DFT results

Within DFT (PBEsol), Ni substituting for Ru in Ru2P (Fm-3m) (1 in 16) is found to have a cell length a of 5.473 Å, a mean dopant-site bond length (CN = 4) of 2.383 Å and a ΔV$_{atom}$/V$_{atom}$ of -0.885 %.

A nitrogen dopant on an oxygen site (NO) (next to 5 Mg and 1 Zn) in Mg$_5$ZnO$_6$ (No. 12) (16.7% N) was studied in DFT (PBE), where its cell length a equals 15.80 Å, its cell length b equals 3.013 Å, its lattice parameter c equals 5.218 Å, its mean dopant-site bond length (CN = 6) equals 2.165 Å and its ΔV$_{atom}$/V$_{atom}$ equals 1.615 %.

A gallium dopant on a germanium site (GaGe) (next to 1 C) in Ge$_2$SiC (No. 156) (1 in 18) was studied in DFT (PBE), where its cell length a equals 3.575 Å, its lattice parameter c equals 6.123 Å, its avg. dopant–NN distance equals 2.031 Å and its ΔV$_{atom}$/V$_{atom}$ equals -0.570 %.

Within DFT (PBE), TiSi (No. 65) is found to have a cell length a of 3.641 Å, a cell length b of 4.220 Å, a lattice parameter c of 3.802 Å, a mass density of 4.318 g/cm³, a mean NN distance of 2.632 Å and a min. internuclear distance of 2.632 Å. Experimentally, TiSi (Pnma) has a density of 4.21 g/cm³ (X-ray).

Within PBE+D3(BJ), PtS$_2$ (No. 164) is found to have a cell length a of 3.583 Å, a lattice parameter c of 4.669 Å, a mass density of 8.293 g/cm³, a mean NN distance of 2.395 Å and a mean layer spacing of 4.669 Å. As measured, it has a = 3.543, c = 5.039 Å (diffraction) and a density of 7.83 g/cm³.

Within DFT (PBE), Ge substituting for As (site 1 of 2) in TiAs (P63/mmc) (1 in 16) is found to have a cell length a of 3.651 Å, a lattice parameter c of 12.12 Å, a mean dopant-site bond length (CN = 6) of 2.557 Å and a ΔV$_{atom}$/V$_{atom}$ of 0.063 %.

Within DFT (PBEsol), a gallium dopant on a silicon site (GaSi) (4-fold site) in Si$_2$CGe (No. 31) (1 in 16) is found to have a cell length a of 3.125 Å, a cell length b of 7.460 Å, a lattice parameter c of 4.953 Å, an avg. dopant–NN distance of 2.053 Å and a ΔV$_{atom}$/V$_{atom}$ of -2.107 %.

Within DFT (r2SCAN), a boron dopant on a carbon site (BC) in lithium-intercalated graphite (LiC$_6$) (8.33% B) is found to have a cell length a of 4.357 Å, a lattice parameter c of 3.735 Å, a mean dopant-site bond length (CN = 3) of 1.501 Å and a ΔV$_{atom}$/V$_{atom}$ of 4.382 %.

Within DFT (PBEsol), a chlorine dopant on an oxygen site (ClO) (next to 2 W) in WReO$_6$ (No. 123) (16.7% Cl) is found to have a cell length a of 5.296 Å, a lattice parameter c of 4.697 Å, a mean dopant-site bond length (CN = 2) of 2.348 Å and a ΔV$_{atom}$/V$_{atom}$ of 21.25 %.

Sb substituting for Ge in Cu2FeGeS4 (I-42m) (1 in 4) was studied in DFT (PBE) (remark: not the ground state), where its cell length a equals 5.374 Å, its lattice parameter c equals 10.63 Å, its mean dopant-site bond length (CN = 4) equals 2.550 Å and its ΔV$_{atom}$/V$_{atom}$ equals 2.161 %.

Hf$_2$TaC$_3$ (No. 12) was studied in DFT (PBEsol), where its cell length a equals 14.03 Å, its cell length b equals 3.217 Å, its lattice parameter c equals 6.448 Å, its mass density equals 13.46 g/cm³, its mean NN distance equals 2.251 Å and its β (conventional cell) equals 103.4 °.

Within DFT (r2SCAN), CdCr$_2$Se$_4$ (No. 141) is found to have a cell length a of 7.645 Å and a lattice parameter c of 10.81 Å.

Within DFT (PBE), a molybdenum dopant on a tungsten site (MoW) in WTeO$_6$ (No. 148) (under +1% of biaxial strain in the (0001) plane (on the ordered crystal's own axes), 1 in 4) is found to have a cell length a of 5.223 Å, a lattice parameter c of 13.18 Å, a mean dopant-site bond length (CN = 6) of 1.911 Å and a ΔV$_{atom}$/V$_{atom}$ of -0.056 %.

Within DFT (PBEsol), a gallium dopant on a zinc site (GaZn) (site 5 of 6) in MgZn$_3$O$_4$ (No. 156) (1 in 18) is found to have a cell length a of 3.254 Å, a lattice parameter c of 20.79 Å, a mean dopant-site bond length (CN = 4) of 1.890 Å and a ΔV$_{atom}$/V$_{atom}$ of 0.470 %.

Within DFT (PBEsol), NaSi2N3 (Cmc21) is found to have a cell length a of 9.493 Å, a cell length b of 5.503 Å, a lattice parameter c of 4.882 Å, a mass density of 3.156 g/cm³, a mean NN distance of 1.831 Å and a min. internuclear distance of 1.683 Å. In experiments on it, a = 9.468, b = 5.502, c = 4.878 Å (293 K, powder X-ray diffraction, on the paper's own axes).

A gold dopant on a cadmium site (AuCd) (site 3 of 3) in Th$_8$Cd$_3$Cu (No. 89) (1 in 6) was studied in DFT (r2SCAN), where its cell length a equals 7.759 Å, its lattice parameter c equals 5.660 Å, its mean dopant-site bond length (CN = 2) equals 2.847 Å and its ΔV$_{atom}$/V$_{atom}$ equals -0.947 %.

A zirconium dopant on a scandium site (ZrSc) in half-Heusler ScPtSb (1 in 16) was studied in DFT (r2SCAN), where its cell length a equals 6.357 Å, its mean dopant-site bond length (CN = 4) equals 2.724 Å and its ΔV$_{atom}$/V$_{atom}$ equals 0.202 %.

A manganese dopant on an iron site (MnFe) in löllingite (FeAs$_2$) (1 in 8) was studied in DFT (PBEsol), where its cell length a equals 5.259 Å, its cell length b equals 5.929 Å, its lattice parameter c equals 2.838 Å, its mean dopant-site bond length (CN = 6) equals 2.366 Å and its ΔV$_{atom}$/V$_{atom}$ equals 0.587 %.

A vanadium dopant on a molybdenum site in ReMoO$_6$ (No. 99) (1 in 4) was studied in DFT (PBEsol), where its cell length a equals 5.290 Å, its lattice parameter c equals 3.836 Å, its mean dopant-site bond length (CN = 6) equals 1.887 Å and its ΔV$_{atom}$/V$_{atom}$ equals -0.664 %.

Within DFT (PBEsol), TiZrO$_4$ (No. 88) is found to have a cell length a of 4.949 Å, a lattice parameter c of 10.41 Å, a mass density of 5.288 g/cm³, a mean NN distance of 1.895 Å and an average distance d$_{avg}$ from Zr to the 8 nearest atoms of 2.195 Å. In the lab, TiZrO4 (orthorhombic, Pbcn) shows a density of 5.15 g/cm³ (theoretical density from unit cell).

TiSiN2O (Cm) was studied in DFT (PBE), where its cell length a equals 5.365 Å, its cell length b equals 9.617 Å, its lattice parameter c equals 5.238 Å, its mass density equals 2.990 g/cm³, its mean NN distance equals 1.731 Å and its β (conventional cell) equals 99.58 °.

Sc3Y2N5 (I4/mmm) was studied in DFT (PBE), where its cell length a equals 3.328 Å and its lattice parameter c equals 23.31 Å.

A gallium dopant on a silicon site (GaSi) (next to 3 Cr, 5 Ge and 2 W) in WCrGe$_2$Si$_2$ (No. 38) (1 in 12) was studied in DFT (PBE), where its cell length a equals 4.574 Å, its cell length b equals 4.576 Å, its lattice parameter c equals 7.990 Å, its mean dopant-site bond length (CN = 10) equals 2.682 Å and its ΔV$_{atom}$/V$_{atom}$ equals 0.549 %.

Within DFT (PBE), Al$_3$P$_2$As (No. 156) is found to have a cell length a of 3.946 Å and a lattice parameter c of 9.667 Å.

A bismuth dopant on a silicon site (BiSi) (site 3 of 3) in Pt$_4$Si$_3$Ge (No. 6) (under -3% of biaxial strain in the (001) plane (on the ordered crystal's own axes), 16.7% Bi) was studied in DFT (PBE), where its cell length a equals 5.543 Å, its cell length b equals 3.539 Å, its lattice parameter c equals 7.158 Å, its mean dopant-site bond length (CN = 8) equals 3.019 Å and its ΔV$_{atom}$/V$_{atom}$ equals 14.21 %.

ReFe$_3$ (No. 194) was studied in DFT (PBE), where its cell length a equals 5.082 Å and its lattice parameter c equals 4.051 Å.

A platinum dopant on a copper site (PtCu) in θ-Al$_2$Cu (25% Pt) was studied in DFT (r2SCAN), where its cell length a equals 6.039 Å, its lattice parameter c equals 4.871 Å, its mean dopant-site bond length (CN = 10) equals 2.573 Å and its ΔV$_{atom}$/V$_{atom}$ equals 2.983 %.

Within DFT (r2SCAN), Zr$_3$SiO$_8$ (No. 215) is found to have a cell length a of 5.034 Å.

Within DFT (PBEsol), SnS (No. 62) is found to have a cell length a of 11.12 Å, a cell length b of 3.986 Å, a lattice parameter c of 4.228 Å, a mass density of 5.346 g/cm³, a mean NN distance of 2.628 Å and a min. internuclear distance of 2.628 Å. In the lab, SnS (Pnma) shows a = 11.201, b = 3.988, c = 4.332 Å (powder XRD, on the paper's own axes) and a density of 5.27 g/cm³.

Substitutional phosphorus (PGe) in Ge (1 in 32) was studied in DFT (PBEsol), where its cell length a equals 5.688 Å, its mean dopant-site bond length (CN = 4) equals 2.428 Å and its ΔV$_{atom}$/V$_{atom}$ equals 0.021 %.

An arsenic dopant on a germanium site (AsGe) (site 5 of 7) in Sn$_3$Si$_4$Ge$_7$ (No. 8) (7.14% As) was studied in DFT (PBEsol) (remark: doubtful: the k-mesh, or the interpolation on it, may be too coarse), where its cell length a equals 17.67 Å, its cell length b equals 4.130 Å, its lattice parameter c equals 10.04 Å, its mean dopant-site bond length (CN = 4) equals 2.533 Å and its ΔV$_{atom}$/V$_{atom}$ equals 0.622 %.

A tellurium dopant on a bromine site (TeBr) in PbFBr (No. 129) (1 in 8) was studied in DFT (PBEsol), where its cell length a equals 4.148 Å, its lattice parameter c equals 7.642 Å, its mean dopant-site bond length (CN = 13) equals 3.435 Å and its ΔV$_{atom}$/V$_{atom}$ equals 1.533 %.